Calculated properties

Q: What does PBEsol give for CaC2 (I4/mmm) (-2.4% biaxial strain in the (110) plane) (remark: without LO-TO splitting)?
A: The highest phonon wavenumber at q = 0 (without LO–TO splitting) is 1887 cm^-1.
As measured, unstrained CaC2 (I4/mmm) has a highest zone-centre phonon of 1864 cm⁻¹ (powder, Raman at room temperature).

Task: estimate the HSE06 result for niobium molybdenum lead germanide (Nb$_{3}$Mo$_{3}$PbGe) (R3) (remark: without LO-TO splitting).
Answer: highest phonon wavenumber at q = 0 (without LO–TO splitting) 242 cm^-1

Task: estimate the HSE06 result for Y4Zn2Al (R-3m) (remark: without LO-TO splitting).
Answer: highest phonon wavenumber at q = 0 (without LO–TO splitting) 243 cm^-1

Task: estimate the SevenNet-0 (machine-learned potential) result for V3CoN2 (P63/mmc) (remark: without LO-TO splitting).
Answer: highest phonon wavenumber at q = 0 (without LO–TO splitting) 505 cm^-1

Task: estimate the PET-OMat-S (machine-learned potential) result for Pb$_{3}$Zn$_{2}$SeTe$_{4}$ (R3m) (remark: without LO-TO splitting).
Answer: highest phonon wavenumber at q = 0 (without LO–TO splitting) 150 cm^-1

Q: What does PET-OMat-S (machine-learned potential) give for intermetallic Mn$_{2}$CoAl$_{3}$ (P4/mmm) (remark: without LO-TO splitting)?
A: The highest phonon wavenumber at q = 0 (without LO–TO splitting) is 365 cm^-1.

Q: What does PET-OMat-S (machine-learned potential) give for intermetallic WAg$_{7}$ (I4/mmm) (remark: without LO-TO splitting)?
A: The highest phonon wavenumber at q = 0 (without LO–TO splitting) is 170 cm^-1.

Task: estimate the PBEsol result for HfPd8 (I4/mmm) (remark: without LO-TO splitting).
Answer: highest phonon wavenumber at q = 0 (without LO–TO splitting) 205 cm^-1

Q: What does SevenNet-l3i5 (machine-learned potential) give for InLaAu2Zn2 (C2/m) (remark: without LO-TO splitting)?
A: The highest phonon wavenumber at q = 0 (without LO–TO splitting) is 147 cm^-1.

Task: estimate the PBEsol result for In$_{3}$Ga$_{3}$N$_{2}$As$_{4}$ (P3m1) (remark: without LO-TO splitting).
Answer: highest phonon wavenumber at q = 0 (without LO–TO splitting) 554 cm^-1

Q: What does SevenNet-0+D3(BJ) (machine-learned potential) give for yttrium hafnium zirconium oxide (Y$_{4}$HfZr$_{3}$O$_{14}$) (R$\bar{3}$m) (remark: without LO-TO splitting)?
A: The highest phonon wavenumber at q = 0 (without LO–TO splitting) is 784 cm^-1.

Q: What does PBEsol give for RbCN (Pmmn) (remark: without LO-TO splitting)?
A: The highest phonon wavenumber at q = 0 (without LO–TO splitting) is 2114 cm^-1.

Task: estimate the SevenNet-0 (machine-learned potential) result for intermetallic Co$_{5}$AgCu (I4mm) (remark: without LO-TO splitting).
Answer: highest phonon wavenumber at q = 0 (without LO–TO splitting) 255 cm^-1

Task: estimate the MACE-MPA-0 (machine-learned potential) result for LaCuGe (P-6m2) (+1.5% biaxial strain in the (0001) plane, other dimensions held) (remark: without LO-TO splitting).
Answer: highest phonon wavenumber at q = 0 (without LO–TO splitting) 168 cm^-1

Task: estimate the MACE-MPA-0 (machine-learned potential) result for uranium copper silicide (UCu$_{2}$Si$_{2}$) (P4/nmm) (remark: without LO-TO splitting).
Answer: highest phonon wavenumber at q = 0 (without LO–TO splitting) 352 cm^-1

Q: What does PET-OMAD-S (machine-learned potential) give for AgCuHgPbS$_{4}$ (I$\bar{4}$) (remark: without LO-TO splitting)?
A: The highest phonon wavenumber at q = 0 (without LO–TO splitting) is 284 cm^-1.